Calculated properties

When the PdCu3 (10-10) surface (P63/mmc, no. 194) (9.0 Å thick film) is calculated with HISS, the density of states within about 0.2 eV of the Fermi energy is 0.188 states/eV per atom.
We ran PBEsol on EuCo2P2 (I4/mmm, no. 139) and found that its formation enthalpy is -1.03 eV per atom.
When the HfTi2Ge2 (100) surface (P4/mbm, no. 127) (10.4 Å thick film) is calculated with optPBE-vdW (remark: doubtful: it includes the strain energy of another functional's geometry), the surface energy is 2.18 J m⁻².
We ran PBEsol0 on RbKH2I4 (I422) and found that its calculated energy band gap is 5.37 eV.
When BaGaF5 (C2/c, no. 15) is calculated with r2SCAN, the V/N is 17.4 Å³/atom. In experiments on BaGaF5 (P212121), the volume is 14.02 Å³/atom (diffraction).
When ZrAgZn2 (Fm-3m) is calculated with r2SCAN, the density of states within about 0.4 eV of the Fermi energy is 0.400 states/eV per atom.
When Sb_{As} in In3P2As (Pmm2, no. 25) (1-in-4 replacement) is calculated with rSCAN (remark: doubtful: it includes the strain energy of another functional's geometry), the substitutional energy is 0.57 eV.
When Ga_{Mg} in MgHg2Te3 (Imm2, no. 44) (1-in-5 replacement) is calculated with r2SCAN, the a-axis lattice constant is 4.656 angstrom, the b-axis lattice constant is 13.81 angstrom, the c is 6.519 angstrom, the mean dopant–neighbour distance over the 4 closest atoms is 2.685 angstrom and the change in average atomic volume is 0.081 %.
We ran HSE06 on Pb_{Zr} (site 1 of 2) in Hf3Zr4TaN8 (R-3m, no. 166) (1-in-8 replacement) and found that its substitutional energy is 6.67 eV.
We ran r2SCAN on Si_{Ge} in ZnGePAs (I212121, no. 24) (1-in-8 replacement) and found that its substitutional energy is -0.31 eV.
When Al_{Co} in VCo2Ga (Fm-3m, no. 225) (1-in-16 replacement) is calculated with PBEsol, the density of states within about 0.4 eV of the Fermi energy is 0.775 states/eV per atom, the electron spin polarization in an energy window around EF is 28.51 %, the net spin magnetic moment per cell is 15.96 μB and the maximum site-projected spin moment is 1.012 μB.
When the (010) surface of Mg2Ir2Al (Immm) (5.6 Å film) is calculated with r2SCAN, the surface energy is 2.11 J m⁻².
We ran r2SCAN-L on the HfPtGe (10-10) surface (P-62m, no. 189) (17.4 Å thick film) and found that its WF is 3.51 eV.
We ran r2SCAN on neutral V_{As} (4-fold site) in Ca2AgCu4As3 (P-4m2, no. 115) (30-atom host supercell) and found that its density of states within about 0.4 eV of the Fermi energy is 0.296 states/eV per atom.
We ran PBEsol on Pb_{Ca} (site 1 of 3) in Ca5Y3S8 (R-3m, no. 166) (1-in-10 replacement) and found that its substitutional energy is 3.94 eV.
We ran mBEEF on RbKMg2BiSb (Imm2, no. 44) and found that its me* is 0.14 m_0.